Calculated properties

formula & space group & functional & volume [Å³ per atom] & measured \\
\hline
epsilon-FeSi & - & DFT (r2SCAN) & 10.6 & - \\
AlOCl & Pmmn, No. 59 & vdW-DF3-opt2 & 14.8 & volume 16.71 Å³/atom (diffraction) \\
zinc sulfide (ZnS$_2$) & Pa$\bar{3}$, No. 205 & optB88-vdW & 18.0 & - \\
tetragonal Mo$_2$N & - & DFT (r2SCAN) & 12.0 & volume 11.76 Å³/atom (diffraction) \\